Computed values

r2SCAN gives antiperovskite Sr$_3$SnO in Pm$\bar{3}$m, no. 221 a volume of 27.4 Å³/atom.
LDA gives Hf$_4$Pd in I4/mmm, no. 139 a DOS within ~0.4 eV of E$_F$ of 1.022 states/eV per atom.
PET-MAD-S 1.6 (machine-learned potential) predicts that LaYGeSe in R3m has a min. optical phonon freq. at Γ (imag. as negative) of 100.6 cm^-1.
SevenNet-l3i5 (machine-learned potential) predicts that La3ZnAl3Si2 in P-62m has a bulk elastic modulus of 66 GPa.
CHGNet 0.3.0+D3(BJ) (machine-learned potential) gives UO$_2$F$_2$ in R$\bar{3}$m, no. 166 a volume of 16.2 Å³/atom. When it is measured, the volume is 16.03 Å³/atom (diffraction).
PET-OMAD-S (machine-learned potential) gives a Zr$_2$Al$_3$(110) slab in P4/m, no. 83 (t$_{film}$ = 9.4 Å) a surface energy σ of 2.17 J/m2.
PET-OMat-S (machine-learned potential) gives Al$_2$SiS in I$\bar{4}$2d, no. 122 a min. optical phonon freq. at Γ (imag. as negative) of 121.8 cm^-1.
r2SCAN+D4 gives a RaZnPF(100) slab in P4/nmm, no. 129 (t$_{film}$ = 8.3 Å) an E$_{vac}$ − E$_{CBM}$ of 2.26 eV.
r2SCAN+SOC predicts that a HfPdGa$_2$(100) slab in Pnma, no. 62 (t$_{film}$ = 13.0 Å) (remark: doubtful: it includes the strain energy of another functional's geometry) has a surface energy σ of 1.87 J/m2.
r2SCAN+D3(BJ) predicts that Bi3SbSeTe5 in Pm has a crystallographic density D$_x$ of 7.272 g/cm³, an average nearest-neighbor distance of 3.035 Å, a lattice constant a of 7.476 Å, a cell parameter along the b axis of 4.321 Å, a lattice parameter c of 10.65 Å and a lattice parameter β (conventional cell) of 103.4 °.
HSE06 predicts that a ScNi$_2$B$_2$C(100) slab in I4/mmm, no. 139 (t$_{film}$ = 10.0 Å) has a DOS within ~0.2 eV of E$_F$ of 0.362 states/eV per atom.
PBEsol+SOC gives the (0001) surface of Au2Cu3 in R-3m (3.6 Å film) (remark: doubtful: the k-mesh, or the interpolation on it, may be too coarse) a work function Φ of 5.17 eV.
PBEsol+DMFT gives Al incorporated on the Co sublattice (Al$_\text{Co}$) in MgLa$_2$Co$_2$ in P4/mbm, no. 127 (1/12 substitution) a maximum long-time d-shell magnetic moment in the paramagnetic phase of 0.808 Bohr magnetons and an instantaneous d-shell moment (maximum over sites) of 1.579 Bohr magnetons.
LDA gives As substituting for Ge in Ba5Ge2Bi in Fmmm (1 in 8) a DOS within ~0.4 eV of E$_F$ of 0.441 states/eV per atom.
HISS predicts that a Tl$_2$Cu$_2$SnSe$_4$(110) slab in Fmm2, no. 42 (t$_{film}$ = 12.0 Å) has a computed smallest valence-to-conduction band gap at the same k-point of 1.635 eV.
HSE06 predicts that Hf substituting for Nb in Nb3Cr3C in Fd-3m (1 in 12) (remark: doubtful: the average over energy may be far from the value at the Fermi level itself, and can even change the other way) has a DOS within ~0.4 eV of E$_F$ of 0.383 states/eV per atom.
PBEsol+DMFT predicts that CoPt$_3$Cu$_4$ in P$\bar{1}$, no. 2 has a computed E$_g$ of 0.00 eV.
LDA gives a Co$_3$PtNi$_2$(110) slab in C2/m, no. 12 (t$_{film}$ = 9.7 Å) a net magnetization of 1.17 μB per atom.
r2SCAN predicts that Ge incorporated on the Al sublattice (Ge$_\text{Al}$) in Ta$_4$NiAl in P4/mcc, no. 124 (1/4 substitution) has a lattice constant a of 6.285 Å, a lattice parameter c of 4.946 Å, an average distance from the impurity site to the 10 nearest atoms of 2.702 Å and a per-atom volume change ΔV/V$_0$ of -0.407 %.
HSE06 predicts that Rb$_5$NaO$_2$Te in P4/mmm, no. 123 has a computed largest energy gap near the Fermi level of 1.622 eV and a computed energy gap between occupied and unoccupied states of 1.622 eV.
PBEsol+U predicts that a Cr$_2$O$_3$(010) slab in Immm, no. 71 (t$_{film}$ = 5.8 Å) (remark: not the ground state; doubtful: it includes the strain energy of another functional's geometry) has a surface energy σ of 1.43 J/m2.
PBEsol gives a (010) film of BaSi2 (about 8 Å thick, with Sr for the outermost Ba) a DOS within ~0.2 eV of E$_F$ of 0.533 states/eV per atom.
PBEsol gives a neutral Mg-on-In antisite (Mg$_\text{In}$) in Mg$_2$InN in R$\bar{3}$m, no. 166 (28-atom supercell, elemental reference states) a defect formation enthalpy ΔH$_f$ of 0.14 eV.
r2SCAN gives Ga incorporated on the Cd sublattice (Ga$_\text{Cd}$) (3-fold site) in KCd$_4$P$_3$ in R$\bar{3}$m, no. 166 (1/16 substitution) a lattice constant a of 4.373 Å, a lattice parameter c of 35.31 Å, an average distance from the impurity site to the 3 nearest atoms of 2.488 Å and a per-atom volume change ΔV/V$_0$ of -0.696 %.
r2SCAN+SOC predicts that the (110) surface of HfTi2C2N in I4mm (4.4 Å film) has a DOS within ~0.2 eV of E$_F$ of 0.285 states/eV per atom.
PET-OMAD-S (machine-learned potential) predicts that an Ag$_2$GeSSe$_2$(010) slab in Cmc2$_1$, no. 36 (t$_{film}$ = 7.1 Å) has a surface energy σ of 0.17 J/m2.
r2SCAN+SOC predicts that a Sc$_2$Au$_3$Ag(110) slab in P4mm, no. 99 (t$_{film}$ = 9.9 Å) has a DOS within ~0.2 eV of E$_F$ of 0.527 states/eV per atom.
SevenNet-0 (machine-learned potential) predicts that a neutral vacant Sc site (Va$_\text{Sc}$) (next to 1 Rh, 3 Sc and 12 Zn) in Sc$_3$RhZn$_8$ in Cm, no. 8 (36-atom supercell, elemental reference states) has a defect formation enthalpy ΔH$_f$ of 1.85 eV.
PBEsol gives Zn substituting for Ga (6-fold site) in a sheet of Ga2S3 (1 in 16) (remark: doubtful) a net spin magnetisation per cell of 0.141 Bohr magnetons and a maximum spin magnetic moment on a single atom of 0.017 Bohr magnetons.
sX-LDA gives a LiCaGaF$_6$(11$\bar{2}$0) slab in P312, no. 149 (t$_{film}$ = 10.2 Å) a valence band maximum below the vacuum level of 10.68 eV.
PBEsol gives Mg2AlGa3Te8 in C2 a computed E$_g$ of 1.37 eV.
r2SCAN+rVV10 gives Pt incorporated on the Si sublattice (Pt$_\text{Si}$) in orthorhombic MgSiN$_2$ (1/8 substitution) a computed largest energy gap near the Fermi level of 1.891 eV and a computed energy gap between occupied and unoccupied states of 0.663 eV. In the lab, undoped MgSiN2 (wurtzite-type superstructure, orthorhombic, Pna21) shows a band gap of 5.6 eV (powder, X-ray absorption and emission spectroscopy).